Cd4 S3 Te1 (space group P$\bar{4}$m2), point defect Sb$_{S}$ (site 2 of 2), substitution level 1/12 by r²SCAN -> lattice constant a 4.287 Å, lattice constant c 12.26 Å, mean distance from the doped site to its 4 nearest neighbours 2.750 Å, change in volume per atom 1.973 %
Cu2 Ga2 Ni1 Pd1 Zr2 (space group P$\bar{4}$m2), neutral point defect V$_{Ni}$, supercell size: 32 atoms, reference: pure elements by r2SCAN+rVV10 -> formation energy 1.05 eV
Au2 Pt1 Zn1 (space group P4/mmm), point defect Ni$_{Au}$, substitution level 1/16 by HISS -> density of states within about 0.4 eV of the Fermi level 0.149 states/eV per atom
Ga5 Sc1 Zn1 (space group P4/mmm), neutral point defect V$_{Zn}$, 28-atom supercell by r²SCAN -> density of states within about 0.4 eV of the Fermi level 0.331 states/eV per atom
Sn1 Zr2 (space group P6$_{3}$/mmc), point defect Mo$_{Zr}$ (11-fold site), substitution level 1/24 by HSE06 -> substitution energy 2.04 eV
MgBe2P2 (space group P-3m1), (11-20) surface, 12.7 Å film by SOGGA -> surface energy 1.07 J/m2
Ca1 Ge1 Ir2 Ti1 (space group I$\bar{4}$m2), (100) facet, film thickness 6.0 Å by r²SCAN -> mean distance to the nearest neighbour 2.565 Å, distance between the film's outermost nuclei 4.097 Å, shortest distance between two atoms 2.404 Å
Ba5 S1 Se4 (space group Immm), point defect Cl$_{Se}$ (site 2 of 2), substitution level 1/20 by optB88-vdW (remark: doubtful: it includes the strain energy of another functional's geometry) -> substitution energy 0.07 eV
Cu2 O3 Si1 (space group Cmc2$_{1}$) by SevenNet-0 (machine-learned potential) -> volume 12.8 Å³/atom
Be1 Cd1 Se2 (space group Pmc2$_{1}$), (010) facet, film thickness 7.0 Å by r2SCAN+D3(BJ) -> electron affinity 3.34 eV
Cd2 Pb6 Se1 Te7 (space group Pm), neutral point defect Pb$_{Cd}$ (next to 6 Te), supercell size: 32 atoms, reference: pure elements by r²SCAN -> formation energy -0.15 eV
3R-GaSe, point defect Fe$_{Se}$ (site 2 of 2), substitution level 1/14 by r2SCAN+D3(BJ) -> lattice constant a 3.743 Å, lattice constant c 23.17 Å, mean distance from the doped site to its 3 nearest neighbours 2.480 Å, change in volume per atom -4.515 %
B1 Pt6 Sb1 Sr2 (space group R$\bar{3}$m) by HISS -> density of states within about 0.4 eV of the Fermi level 0.243 states/eV per atom
Ga2 Se2 Te1 (space group I4$_{1}$md), point defect Sb$_{Te}$, substitution level 1/6 by r²SCAN -> substitution energy 1.25 eV
Cd1 La1 Pd1 (space group P$\bar{6}$2m) by PBEsol -> density of states within about 0.4 eV of the Fermi level 0.680 states/eV per atom
Ca2 Ge1 Se4 Sn1 (space group P2/m), neutral point defect V$_{Ge}$, supercell size: 32 atoms, reference: pure elements by PET-OMat-S (machine-learned potential) -> formation energy 0.81 eV
Cu1 Sc2 Se4 (space group I4$_{1}$/amd), point defect Br$_{Se}$, substitution level 1/16 by LDA (remark: doubtful: it includes the strain energy of another functional's geometry) -> substitution energy -1.52 eV
HfTiAu8Zn6 (space group Cmmm) by SCAN -> density of states within about 0.4 eV of the Fermi level 0.423 states/eV per atom
Al2 Ba1 Pt1 (space group Cmcm) by r2SCAN+SOC -> density of states within about 0.2 eV of the Fermi level 0.513 states/eV per atom
Au1 Ba1 Sc1 Se3 (space group P2$_{1}$/m), (010) facet, film thickness 4.1 Å by LDA -> electron affinity 3.91 eV
Zr6Ru5Pd (space group Immm), (001) surface, 13.8 Å film by WC -> density of states within about 0.2 eV of the Fermi level 0.648 states/eV per atom
BaLaAl2O6 (space group Fm-3m), neutral O vacancy, 40-atom cell by r²SCAN -> density of states within about 0.4 eV of the Fermi level 0.498 states/eV per atom
Al5As2Sb3 (space group R3m), neutral Al vacancy (site 5 of 5), 40-atom cell, from the pure elements by PBEsol (remark: doubtful) -> formation energy 2.34 eV
Ba1 S4 Sr3 Te4 Zr2 (space group Amm2) by PET-OMat-S+D3(BJ) (machine-learned potential) -> highest zone-centre vibration of the computed cell 446.1 cm⁻¹
1T-TaS$_{2}$, point defect Pt$_{Ta}$, substitution level 1/9 by r2SCAN+rVV10 -> substitution energy 2.99 eV
Mg5 Ni3 O8 (space group R$\bar{3}$m) by r²SCAN -> lattice constant a 5.930 Å, lattice constant c 14.42 Å
Cd4 Mg2 S4 Se1 Te1 (space group Cm) by PBE0-1/3 -> volume 26.4 Å³/atom
In4Ga3AlP8 (space group Pm), neutral Ga vacancy (site 2 of 3), 32-atom cell by r²SCAN -> mean outward shift of the defect site's first shell of neighbours -0.084 Å, largest shift of a host atom 0.220 Å
HfRh2Zn (space group P4/mmm), neutral C interstitial, 32-atom cell, from the pure elements by r2SCAN+SOC (remark: doubtful: it includes the strain energy of another functional's geometry) -> formation energy 3.13 eV
CaMg2ZnN (space group P4/mmm) by HSE12s -> transverse speed of sound in a polycrystal 3.671 km/s, elastic Debye temperature 461.1 K
ZrSiO4 (space group I41/amd), H substituting for O, 1 in 24 by r2SCAN0 -> calculated widest gap near the Fermi level 5.046 eV, calculated gap between filled and empty levels 2.168 eV, net spin moment of the cell 1 μB, largest spin moment on one atom 0.239 μB; vs experiment: undoped ZrSiO4 (I41/amd): band gap 7.1 eV (estimate from synchrotron-excited luminescence spectra)
Ge2 Sr1 (space group Pnma), point defect La$_{Sr}$ (9-fold site), substitution level 1/8 by HSE06 -> calculated widest gap near the Fermi level 0.288 eV, calculated gap between filled and empty levels 0.000 eV